Computed values

formula	space group	system	functional	remark	result	measured
orthorhombic MgZn₄O₅	Imm2	+1.2% [010] uniaxial strain	DFT-PBEsol	-	strain energy Es 0.540 meV atom⁻¹; uniaxial tensile stress (negative in compression) 1.296 GPa	-
trigonal TaNBr	P3m1	at p = 4.5 GPa	PBE+D3(BJ)	-	relative change in volume ΔV/V0 -6.238 %	-
zinc blende SiC	-	+1% equibiaxial strain in (001)	PBEsol+D3	-	lowest q = 0 optical phonon frequency ν_opt (minus sign if imaginary) 798.8 cm⁻¹	-
HfZrS₄	-	two-dimensional crystal	DFT-HSE06	-	calculated minimum direct energy gap 1.910 eV	-
TaMoC2	P4/mmm	-	PET-OMat-S (machine-learned potential)	-	B0 323 GPa	-
tetragonal Na₂Mg₂CS	P4mm	-	DFT-PBEsol	-	cell parameter a 4.083 Å; lattice parameter c 6.467 Å; mass density 2.136 g/cc; average nearest-neighbor distance ⟨dNN⟩ 2.444 Å; shortest Na–X distance (X in the first shell) 2.651 Å; largest Na–ligand distance in the first coordination shell 3.225 Å	-
trigonal SrBa₂F₆	P3̄m1	shear strain of +2.25% between the [0001] and [112̄0] directions	DFT-PBEsol	-	effective mass of electrons 0.49 m₀	-
monoclinic SnSi₇	Cm	-	GFN1-xTB (tight binding)	doubtful: the gap is so narrow that the bands may be crossed or inverted	calculated band gap Eg 0.1 eV	-
tetragonal InBSb₂	P4̄m2	-2% equibiaxial strain in (001)	PET-OMAD-S (machine-learned potential)	without LO-TO splitting	highest-frequency Γ mode without LO–TO splitting 505 cm⁻¹	-
orthorhombic Nb₃W₄Mo	Cmm2	-	vdW-DF	-	cell volume per atom 17 Å³ per atom	-
trigonal PbSnS₂	P3m1	-	rev-vdW-DF2	-	mass density 5.132 g/cc; average nearest-neighbor distance ⟨dNN⟩ 2.788 Å; cell parameter a 4.941 Å; lattice parameter c 5.969 Å; mean bond length between the Sn site and its 4 nearest neighbours 2.820 Å	PbSnS2 (teallite, Pnma): density 6.36 g/cm³ (measured specific gravity)
cubic Ba₂BiTaO₆	Fm3̄m	-	TPSS	-	cell volume per atom 16 Å³ per atom	-
3R-CaGe2	R-3m	-	DFT-PBEsol	-	cell volume per atom 23 Å³ per atom	-
cubic Al₃BN₄	P4̄3m	(001) in-plane biaxial strain of +3.6%, no out-of-plane cell relaxation	DFT-r2SCAN	-	effective mass of electrons 0.49 m₀	-
hexagonal WMoS₄	P6̄m2	-3% equibiaxial strain in (0001)	PBE+D3(BJ)	-	calculated band gap Eg 0.9 eV	unstrained WMoS4 (alloy, P63/mmc): band gap 1.4 eV (photoluminescence at ambient conditions)
tetragonal CdHgS₂	P4/mmm	in the unit cell of MgHgS₂	PET-MAD-S 1.6 (machine-learned potential)	-	C44 29.98 GPa	-